First-principles data

TiV$_{4}$Mo (space group F$\bar{4}$3m, No. 216); PET-OMAD-S (machine-learned potential); formation energy -0.01 eV per atom
4H-CdI$_{2}$; PBE+D3(BJ); volume 35.4 Å³ per atom; vs experimental value: CdI2 (P3m1): volume = 35.48 Å³/atom (diffraction)
AgCd$_{2}$AlS$_{4}$ (space group Pmn2$_{1}$, No. 31); HSE06@PBE; calculated band gap 2.58 eV
Ni$_{4}$SiGe$_{3}$ (space group Pmn2$_{1}$, No. 31), uniaxial [001] strain of -1.5%; DFT (r2SCAN); density of states within about 0.4 eV of the Fermi level 0.281 states/eV per atom; uniaxial stress, positive in tension -1.933 GPa
HfVS$_{4}$ (space group P$\bar{6}$m2, No. 187), AFM stacking of FM (10$\bar{1}$0) layers; vdW-DF-C09; magnetic moment 0.00 μB per atom
WMoN$_{2}$ (space group Imm2, No. 44), uniaxial [100] strain of +1%; DFT (r2SCAN); longest distance from Mo to its first shell of neighbours 2.216 Å; mean transverse strain -0.229 %
Al3PAsBi (space group Imm2); DFT-PBE (remark: doubtful: it includes the strain energy of another functional's geometry); formation energy -0.28 eV per atom
GeSnO4 (space group Cmmm); WC (remark: doubtful: it includes the strain energy of another functional's geometry); formation energy -1.67 eV per atom
TiSnO4 (space group Cmmm); DFT-PBE; lowest optical phonon at the zone centre (negative if imaginary) -139.8 cm⁻¹; mean electronic relative permittivity 5.855; long-wavelength refractive index (mean over directions) 2.420
orthorhombic BaSrHf2O6 (space group Pmm2), uniaxial strain ε = +1.2% along [001]; DFT-PBE; energy relative to the unstrained cell 1.306 meV/atom; uniaxial stress, positive in tension 2.431 GPa
TiVS4 (space group P-3m1), on the lattice of HfVS4; PBE+D3(BJ); mean distance to the nearest neighbour 2.415 Å; mean distance from the Ti site to its 6 nearest neighbours 2.430 Å
NaCaBO$_{3}$ (space group C2/c, No. 15); SevenNet-l3i5+D3(BJ) (machine-learned potential); bulk modulus 68 GPa